Compound; Symmetry; Case; Functional; Remark; Result; experiment
strontium lead hafnium oxide (SrPbHf2O6); Amm2, no. 38; -; DFT-PBEsol; -; "density 9.066 g/cm³; mean distance to the nearest neighbour 2.148 Å; lattice constant a 4.122 Å; lattice constant b 8.159 Å; lattice constant c 8.145 Å; mean distance from the Sr site to its 8 nearest neighbours 2.769 Å"; -
CaY2CrO6; R-3; -; DFT-PBEsol; -; energy of formation -2.95 eV per atom; -
magnesium cadmium tin oxide (MgCdSn2O4); Pm, no. 6; -; DFT (LDA); -; hole mass (harmonic mean over directions) 1.173 m_e; -
AlIn2P2As; P3m1, no. 156; -; GFN1-xTB (tight binding); -; "elastic constant C44 16.83 GPa; Poisson's ratio (Hill average) 0.347; Vickers hardness (empirical estimate) 3.224 GPa; longitudinal speed of sound in a polycrystal 4.550 km/s; transverse speed of sound in a polycrystal 2.204 km/s; elastic Debye temperature 253.0 K"; -
gallium aluminum phosphide (GaAlP2); P3m1, no. 156; -; PBE+D3(BJ); -; volume 20.3 Å³ per atom; -
lead zirconium titanium oxide (Pb3ZrTi2O9); Cmmm, no. 65; at 4.5 gigapascals; MACE-MPA-0 (machine-learned potential); -; volume 13.0 Å³ per atom; -
θ-Al2O3; C2/m, no. 12; -; DFT-PBEsol; -; volume 9.4 Å³ per atom; volume 9.37 Å³/atom (diffraction)
iron palladium silicide (FePdSi4); R-3m, no. 166; biaxially strained by -1.5% in the (0001) plane; PET-OMAD-S (machine-learned potential); -; "energy relative to the unstrained cell 3.711 meV/atom; mean in-plane stress, positive in tension -3.058 GPa"; -
tetragonal BaO2; I4/mmm, no. 139; +3.6% shear deformation between [001] and [100]; DFT-PBE; without LO-TO splitting; top optical phonon 881 cm⁻¹; unstrained BaO2 (I4/mmm): highest zone-centre phonon 843 cm⁻¹ (powder, Raman)
MnNi3 intermetallic; P4/mmm, no. 123; under uniaxial strain of +1.6% in the [001] direction, other dimensions fixed; PET-OMat-S (machine-learned potential); -; "energy relative to the unstrained cell 1.722 meV/atom; uniaxial stress, positive in tension 3.075 GPa"; -
Ag5NiSn2; Pmmn; -1.6% biaxial strain in the (100) plane; DFT-PBEsol; -; "lattice constant a 4.733 Å; lattice constant b 5.654 Å; lattice constant c 10.11 Å; density 10.26 g/cm³; mean distance to the nearest neighbour 2.798 Å; shortest distance from Ag to its first shell of neighbours 2.797 Å"; -
sodium scandium telluride (NaScTe2); I4/mcm, no. 140; at 1 gigapascals; DFT-r2SCAN; -; mean electron mass 0.68 electron masses; -